{"compound": "Y2ScInN4", "space_group": "R3m", "system": "biaxially strained by -4.5% in the (0001) plane", "method": "PET-MAD-S 1.6 (machine-learned potential)", "volume [Å³ per atom]": 12}
{"compound": "YScAlN3", "space_group": "Imm2", "system": "+1.2% uniaxial strain parallel to [001]", "method": "PET-OMat-S (machine-learned potential)", "volume [Å³ per atom]": 12}
{"compound": "Ba2TiSnO6", "space_group": "P4/mmm", "system": "+1.6% (100) biaxial strain, out-of-plane dimension fixed", "method": "PET-OMat-S (machine-learned potential)", "energy relative to the unstrained cell [meV/atom]": 7.344, "mean in-plane stress, positive in tension [GPa]": 5.059}
{"compound": "Hf5N5O2", "space_group": "C2/m", "method": "r²SCAN", "lattice constant a [Å]": 10.35, "lattice constant b [Å]": 3.051, "lattice constant c [Å]": 9.062, "density [g/cm³]": 11.98, "mean distance to the nearest neighbour [Å]": 2.160, "β of the conventional cell [°]": 105.5}
{"compound": "wurtzite InN", "space_group": "P6_3mc", "method": "PBEsol+D3(BJ)", "remark": "doubtful", "shear modulus (Hill average) [GPa]": 45.81, "Young's modulus (Hill average) [GPa]": 123.0, "elastic constant C11 [GPa]": 197.9, "elastic constant C12 [GPa]": 106.7, "elastic constant C13 [GPa]": 91.40, "elastic constant C33 [GPa]": 199.4, "expt.": "C12 104 GPa (wurtzite, 300 K); InN (P63mc): C11 225 GPa (film, grazing-incidence inelastic x-ray scattering), C13 108 GPa (film, grazing-incidence inelastic x-ray scattering), C33 265 GPa (film, grazing-incidence inelastic x-ray scattering)"}
{"compound": "MoWO6", "space_group": "P4/mmm", "system": "biaxially strained by +1.5% in the (001) plane", "method": "PBE", "lowest optical phonon at the zone centre (negative if imaginary) [cm⁻¹]": -428.3}
{"compound": "Li2MnCoP2", "space_group": "P-4m2", "system": "biaxially strained by -0.5% in the (001) plane", "method": "PBE", "strain normal to the (001) plane [%]": 0.331}
{"compound": "HfTi2N3", "space_group": "I4/mmm", "method": "r²SCAN", "remark": "doubtful: it includes the strain energy of another functional's geometry", "energy of formation [eV per atom]": -2.0}
{"compound": "CsInCl4", "space_group": "P4_2/nmc", "system": "biaxially strained by -0.75% in the (001) plane", "method": "PBEsol", "mean electron mass [electron masses]": 0.58}
{"compound": "Mg5ZnO6", "space_group": "C2/m", "method": "PET-OMAD-S (machine-learned potential)", "volume [Å³ per atom]": 9}
{"compound": "CuCrP2O7", "space_group": "C2", "method": "PBE+U", "largest spin moment on one atom [μB]": 3.130}
{"compound": "Li8SrCaB4O12", "space_group": "P2/m", "method": "PBE", "lattice constant a [Å]": 8.383, "lattice constant b [Å]": 3.551, "lattice constant c [Å]": 9.244, "density [g/cm³]": 2.526, "mean distance to the nearest neighbour [Å]": 1.651, "β of the conventional cell [°]": 91.28}
{"compound": "SrFePt", "space_group": "Imma", "system": "+2.4% uniaxial strain along [100]", "method": "PET-OMat-S (machine-learned potential)", "energy relative to the unstrained cell [meV/atom]": 3.666, "uniaxial stress, positive in tension [GPa]": 2.370}
{"compound": "Cd3Y2In3", "space_group": "P-6m2", "method": "PET-OMat-S (machine-learned potential)", "remark": "without LO-TO splitting", "top optical phonon [cm⁻¹]": 162}
{"compound": "Cs4RhCuC4", "space_group": "P-3m1", "system": "biaxially strained by +1.5% in the (11-20) plane", "method": "PBEsol", "remark": "doubtful", "mean electron mass [electron masses]": 0.54}
{"compound": "MgCdTe2", "space_group": "I-42d", "method": "PBE+D3(BJ)", "computed band gap [eV]": 1.6}
{"compound": "Bi2RuFeO6", "space_group": "R3", "system": "biaxially strained by +0.5% in the (0001) plane", "method": "PBEsol", "lattice constant a [Å]": 5.646, "lattice constant c [Å]": 13.17, "density [g/cm³]": 9.191, "mean distance to the nearest neighbour [Å]": 2.074, "shortest distance from Fe to its first shell of neighbours [Å]": 1.979, "longest distance from Fe to its first shell of neighbours [Å]": 2.104}
{"compound": "Sn2Pb3Si3", "space_group": "R3m", "system": "biaxially strained by -2% in the (0001) plane", "method": "PET-MAD-S 1.6 (machine-learned potential)", "energy relative to the unstrained cell [meV/atom]": 7.037, "mean in-plane stress, positive in tension [GPa]": -1.855}
{"compound": "Ag3IBr2", "space_group": "P-3m1", "method": "RPBE", "energy of formation [eV per atom]": -0.4}
{"compound": "As2Se3", "space_group": "R-3m", "method": "PBE+D3(BJ)", "volume [Å³ per atom]": 22, "expt.": "As2Se3 (P21/c): volume 25.93 Å³/atom (diffraction)"}
{"compound": "Sr2TiMnO6", "space_group": "Fm-3m", "system": "biaxially strained by -2.4% in the (001) plane", "method": "LDA", "volume [Å³ per atom]": 11}
{"compound": "rhombohedral graphite (C)", "space_group": "R-3m", "system": "started as C2/m", "method": "LDA", "elastic constant C33 [GPa]": 36.62, "elastic constant C44 [GPa]": 5.38, "Poisson's ratio (Hill average)": 0.202, "expt.": "C (diamond, Fd-3m): Poisson's ratio 0.069"}
{"compound": "PdNi6AgIn4", "space_group": "Pmm2", "method": "PBE", "volume [Å³ per atom]": 17}
{"compound": "2H-WSe2", "space_group": "P63/mmc", "system": "+3% shear strain between [1-100] and [0001]", "method": "PBE+D3(BJ)", "remark": "doubtful", "mean electron mass [electron masses]": 0.45}
{"compound": "ScGaAl2N4", "space_group": "Pm", "system": "+2.25% uniaxial strain along [010], other dimensions held", "method": "PBEsol", "remark": "without LO-TO splitting", "top optical phonon [cm⁻¹]": 719}
{"compound": "La2TiFeO6", "space_group": "P4/mmm", "system": "at 5 GPa", "method": "PBEsol", "remark": "doubtful", "largest spin moment on one atom [μB]": 1.323}
{"compound": "Zn3GaAlO6", "space_group": "R3m", "system": "+3% uniaxial strain parallel to [0001]", "method": "PBEsol", "lattice constant a [Å]": 3.132, "lattice constant c [Å]": 42.81, "density [g/cm³]": 5.324, "mean distance to the nearest neighbour [Å]": 1.949, "shortest distance from O to its first shell of neighbours [Å]": 1.809, "longest distance from O to its first shell of neighbours [Å]": 2.073}
{"compound": "Pb2InAsO6", "space_group": "P4/mmm", "method": "LDA", "density of states within about 0.2 eV of the Fermi level [states/eV per atom]": 0.041}
{"compound": "PbSiAs2", "space_group": "P3m1", "method": "LDA", "density of states within about 0.2 eV of the Fermi level [states/eV per atom]": 0.359, "mean Fermi velocity [10⁵ m/s]": 6.317}
{"compound": "HfTi3O8", "space_group": "Cmmm", "method": "PBEsol", "remark": "doubtful", "mean electron mass [electron masses]": 1.00}
{"compound": "La3Ni2B2N3", "space_group": "I4/mmm", "system": "biaxially strained by -1.2% in the (001) plane", "method": "MACE-MPA-0 (machine-learned potential)", "energy relative to the unstrained cell [meV/atom]": 2.739, "mean in-plane stress, positive in tension [GPa]": -2.620}
{"compound": "Mg2SiO4", "space_group": "Fd-3m", "system": "-1% biaxial strain in the (001) plane", "method": "PBEsol", "energy relative to the unstrained cell [meV/atom]": 2.329, "mean in-plane stress, positive in tension [GPa]": -3.752}